Simulation summary

1. alpha-cristobalite SiO2 (P41212), -1% biaxial strain in the (100) plane: PW91 calculated energy gap 5.6 eV; vs expt.: unstrained SiO2 (α-quartz, P3121): band gap 8.9 eV
2. Co2AsI, freestanding sheet, constrained to the Fe2AsI lattice: DFT (LDA) calculated energy gap 0.0 eV
3. 19H-SiC: DFT-PBE calculated energy gap 2.0 eV; vs expt.: SiC (4H, P63mc): band gap 3.23 eV (300 K)
4. Rb3TiF7 (P4/mbm), +1% biaxial strain in the (001) plane, other dimensions held: DFT-PBE calculated energy gap 3.1 eV
5. CdMnTe2 (P-4m2): DFT-PBE calculated energy gap 1.3 eV; vs expt.: CdMnTe2 (alloy, F-43m): band gap 2.1 eV (293 K, optical absorption edge)
6. PtAuSn8 (C222): DFT-PBE calculated energy gap 0.0 eV
7. SnSi2 (No. 119), biaxial ε_∥ = -1.5%, (001) plane: HSE06@PBE (remark: doubtful: the step to a band edge, which was taken from another method's bands, may not hold here) calculated energy gap 0.8 eV
8. HgP2 (P21/c), on the lattice of ZnP2: PBE+D3 calculated energy gap 0.7 eV
9. NiPtCoFe (No. 47), -1.6% strain applied along the [001] axis: DFT-PBE calculated energy gap 0.0 eV
10. ZnSnMg4O6 (No. 10), under 4 GPa: HSE06@PBE calculated energy gap 1.4 eV
11. BN (P-6m2), +4.5% biaxial strain in the (0001) plane, other dimensions held: HSE06@PBE calculated energy gap 5.4 eV; vs expt.: unstrained BN (P-6m2): optical gap 6.04 eV (deep-UV cryogenic micro-photoluminescence of the exciton)
12. HfSSe, freestanding sheet, uniaxially strained by +1.6% along a shortest lattice vector, transverse dimensions unchanged: DFT-HSE06 calculated energy gap 1.6 eV
13. MoTiSSe3 (No. 156), constrained to the TaMoSSe3 lattice: DFT-PBE calculated energy gap 0.0 eV
14. ZnInAlO4 (Imma): GLLB-SC calculated energy gap 4.3 eV
15. AlSc6N7 (No. 12): DFT-HSE06 calculated energy gap 1.1 eV
16. GaIn5PAs5 (No. 156), biaxial ε_∥ = +0.75%, (0001) plane: DFT-PBEsol calculated energy gap 0.0 eV